Simulation summary

## Ni3Sn-type Ni₃In
BLYP results
remark: doubtful: the average over energy may be far from the value at the Fermi level itself, and can even change the other way
degree of spin polarisation around EF: -19.38 %

## manganese germanide Mn₂Ge (P6₃/mmc)
MS-B86bl results
mean density of states in a window of roughly ±0.2 eV centred on EF: 0.619 states/eV per atom
degree of spin polarisation around EF: -6.87 %
highest spin magnetic moment among all atomic sites: 2.811 Bohr magnetons

## Zr2TaFe, (110) film, about 9 Å thick
r²SCAN results
remark: doubtful
workfunction: 4.0 eV

## lead oxide Pb₂O₃ (R-3), substitutional Ge impurity at the Pb site (GePb) (6-fold site), 1-in-16 replacement
r²SCAN results
remark: doubtful: it relaxed to a cell whose proportions differ from the given one's by over 8%
calculated largest energy gap near the Fermi level: 2.188 eV
calculated energy of the lowest unoccupied state relative to the highest occupied state: 2.188 eV

## Co4PtNi (Pmm2), (110) surface, 6.2 Å film
GGA-PBEsol results
surface energy: 2.2 J m⁻²

## chromium boride CrB, film with its surfaces parallel to the (100) planes, approximately 9 Å thick, with W on the outermost Cr sites
GGA-PBEsol results
calculated band gap: 0.0 eV

## Rb3OI (P63/mmc), (11-20) surface, 11.6 Å film
LDA results
remark: doubtful: it includes the strain energy of another functional's geometry
surface energy: 0.2 J m⁻²

## scandium selenide ScSe (P6₃/mmc), substitutional I impurity at the Se site (ISe) (site 1 of 2), 1-in-16 replacement
r²SCAN+SOC results
mean density of states in a window of roughly ±0.4 eV centred on EF: 0.551 states/eV per atom

## Ba-Mg-Ga compound Ba₂Mg₆Ga₃ (P31m), substitutional Pb impurity at the Ga site (PbGa), 1-in-9 replacement
v2-sregTM results
mean density of states in a window of roughly ±0.4 eV centred on EF: 0.643 states/eV per atom

## GeSe2 (I-42d), Sn substituting for Ge, 1 in 10
r²SCAN results
ΔE_sub: -0.2 eV

## strontium scandium oxide Sr₃Sc₄O₉ (R3), substitutional Ca impurity at the Sc site (CaSc) (site 2 of 4), 1-in-8 replacement
r²SCAN results
calculated largest energy gap near the Fermi level: 3.985 eV
calculated energy of the lowest unoccupied state relative to the highest occupied state: 0.000 eV

## cesium bismuth chloride Cs₃Bi₂Cl₉ (P321), (0001) face, film thickness 9.4 Å
N12-SX results
calculated band gap: 4.2 eV
measured: Cs3Bi2Cl9 (Pnma): optical gap 3.28 eV (the energy of the exciton peak, at room temperature, by spectroscopic ellipsometry, on a single crystal)

## Ca3TaN3 (Cmcm), (001) surface, 7.6 Å film
HSE06 results
electron affinity χ: 2.8 eV

## K₂SiF₂Br₂Cl₂ (Fmmm)
PET-MAD-S 1.6 (machine-learned potential) results
average volume per atom: 24 Å^3/atom

## ordered Sc₂As₀.₅Sb₀.₅Bi (P2/m), substitutional S impurity at the Sb site (SSb), 1-in-4 replacement
BEEF-vdW results
remark: doubtful: it includes the strain energy of another functional's geometry
ΔE_sub: -1.8 eV

## AgSbSe₃ (C2/m), neutral Sb vacancy (VSb), relative to the pure elements, supercell of 30 atoms
LDA results
formation enthalpy: 2.0 eV

## BaAl₂S₂Se₂ (Cccm)
optB88-vdW results
directionally averaged hole effective mass (harmonic mean): 0.808 m₀

## TaPd8 (I4/mmm), (100) surface, 12.4 Å film
GGA-PBEsol results
calculated band gap: 0.0 eV

## magnesium tin lead selenide MgSn₂Pb₂Se₅ (Cm)
SevenNet-l3i5 (machine-learned potential) results
formation energy from the elements: -0.6 eV atom⁻¹

## Ba₃MnSb₂O₆ (P-3m1)
GGA-PBEsol results
compression modulus: 75 GPa

## calcium aluminum oxide Ca₂Al₂O₅ (Ima2), substitutional Nb impurity at the Ca site (NbCa), 1-in-8 replacement
HSE06 results
calculated largest energy gap near the Fermi level: 2.860 eV
calculated energy of the lowest unoccupied state relative to the highest occupied state: 1.998 eV
net spin magnetic moment per cell: 3 Bohr magnetons

## rock-salt ZnO (Fm-3m)
HSE06 results
calculated largest energy gap near the Fermi level: 2.528 eV
calculated energy of the lowest unoccupied state relative to the highest occupied state: 2.528 eV
measured: ZnO (phase not stated): band gap 3.2 eV (probably optical gap)

## tantalum nickel silicide TaNiSi (Pnma), (100) face, film thickness 12.3 Å
HSE06 results
calculated band gap: 0.0 eV

## ordered Cd₀.₂₅Hg₀.₂₅Zn₀.₅Se (Pm), neutral Zn vacancy (VZn) (site 2 of 2), relative to the pure elements, supercell of 32 atoms
GGA-PBEsol results
formation enthalpy: 2.9 eV